Computed values

Task: estimate the optB88-vdW result for rock-salt LaAs [Fm-3m, #225] (uniaxially strained by +1% along [110]).
Answer: energy relative to the unstrained cell 0.849 meV/atom and uniaxial stress, positive in tension 0.913 GPa

Q: What does PBE+D3 give for a sheet of BiSbTe3 (+6% biaxial strain in its plane) (remark: doubtful)?
A: The electron affinity is 4.46 eV.

Q: What does Tersoff (force field) give for ordered Si0.25Ge0.75 [P-4m2, #115] ((001) plane strained biaxially by +2.4%)?
A: The lowest optical phonon at the zone centre (negative if imaginary) is 162.6 cm⁻¹.

Q: What does MACE-MPA-0 (machine-learned potential) give for TiCSi2O8 [C2, #5]?
A: The bulk modulus is 27 GPa.

Q: What does MACE-MPA-0 (machine-learned potential) give for Cd4MnTe5 [Imm2, #44]?
A: The shear modulus (Hill average) is 12.64 GPa, the Young's modulus (Hill average) is 33.89 GPa, the Poisson's ratio (Hill average) is 0.340, the longitudinal speed of sound in a polycrystal is 3.149 km/s, the transverse speed of sound in a polycrystal is 1.549 km/s and the elastic Debye temperature is 156.8 K.

Q: What does DFT (PBE) give for AgHgAsS3 [Cc, #9] ((001) plane strained biaxially by -0.5%)?
A: The lattice constant a is 6.750 Å, the lattice constant b is 11.45 Å, the lattice constant c is 7.921 Å, the density is 5.647 g/cm³, the mean distance to the nearest neighbour is 2.370 Å and the shortest distance from As to its first shell of neighbours is 2.279 Å.
In experiments on AgHgAsS3 (Cc), a = 6.643, c = 7.732 Å (X-ray diffraction, on the paper's own axes). In experiments on unstrained AgHgAsS3 (laffittite, Cc), the density is 6.11 g/cm³.

Q: What does PET-OMat-S (machine-learned potential) give for Ti2NbVO8 [Immm, #71]?
A: The bulk modulus is 199 GPa.

Task: estimate the DFT (LDA) result for Heusler MnCo2Ga.
Answer: calculated band gap 0.00 eV
As measured, it has a band gap of 0 eV (a metal, no gap).

Q: What does DFT (PBEsol) give for Li2CoNiO4 [P-3m1, #164]?
A: The net magnetic moment is 0.13 μB/atom.

Q: What does HSE06@PBE give for NaLaSn2O6 [I-42m, #121]?
A: The calculated band gap is 3.68 eV.

Q: What does HSE06@PBE give for CdZnTe2 [P-4m2]?
A: The calculated band gap is 1.45 eV.

Task: estimate the vdW-DF result for SnO [Cmc21, #36].
Answer: volume 21.1 Å³/atom
Experimentally, it has a volume of 19.88 Å³/atom (diffraction).

Task: estimate the PET-OMat-S (machine-learned potential) result for Hf3CoPd2Ge3 [Amm2, #38] (+1.5% [010]/[100] shear strain).
Answer: energy relative to the unstrained cell 0.981 meV/atom and shear stress 1.266 GPa

Q: What does DFT (PBEsol) give for CdSe [P63mc, #186]?
A: The hole mass (harmonic mean over directions) is 0.136 m_e.
In experiments on CdSe (wurtzite, P63mc), the hole mass is 0.63 m_e (density-of-states, valence band v1).

Task: estimate the DFT (PBEsol) result for GaCoO3 [Pm-3m, #221] (using the InCoO3 cell parameters).
Answer: density of states within about 0.2 eV of the Fermi level 0.713 states/eV per atom, spin polarisation near the Fermi level -64.46 % and largest spin moment on one atom 1.433 μB

Q: What does hybrid DFT (HSE06) give for a sheet of WSSe (-1.5% biaxial strain in its plane)?
A: The calculated smallest direct gap is 2.615 eV.

Task: estimate the r²SCAN+rVV10 result for 2H-WTe2 [P63/mmc, #194] (remark: without LO-TO splitting).
Answer: highest zone-center phonon frequency 246 cm-1

Q: What does DFT (PBE) give for B2NAs [R3m, #160]?
A: The lowest optical phonon at the zone centre (negative if imaginary) is 229.7 cm⁻¹.

Task: estimate the PBE+D3(BJ) result for 2H-WSe2 (under 1.5 GPa pressure).
Answer: volume 19.4 Å³/atom
As measured, WSe2 (P63/mmc) at ambient pressure has a volume of 20.15 Å³/atom (diffraction).

Task: estimate the DFT (LDA) result for Mn3CoNi8 [P4/mmm, #123] (+2.25% [001]/[100] shear strain).
Answer: net magnetic moment 0.94 μB/atom

Q: What does PBE+D3(BJ) give for stannite Cu2ZnGeSe4 ((001) plane strained biaxially by -1.5%)?
A: The energy relative to the unstrained cell is 2.399 meV/atom and the mean in-plane stress, positive in tension is -1.163 GPa.

Q: What does hybrid DFT (HSE06) give for ordered Sn0.5Si0.5C [P-4m2, #115]?
A: The calculated band gap is 1.99 eV.

Q: What does AM05 give for β-Si3N4?
A: The energy relative to the Fd-3m structure is -74.45 meV/atom.

Task: estimate the PET-MAD-S 1.6 (machine-learned potential) result for Zr6CN5 [P-3m1, #164].
Answer: elastic constant C44 168.1 GPa, Poisson's ratio (Hill average) 0.229, longitudinal speed of sound in a polycrystal 7.516 km/s, transverse speed of sound in a polycrystal 4.456 km/s and elastic Debye temperature 636.1 K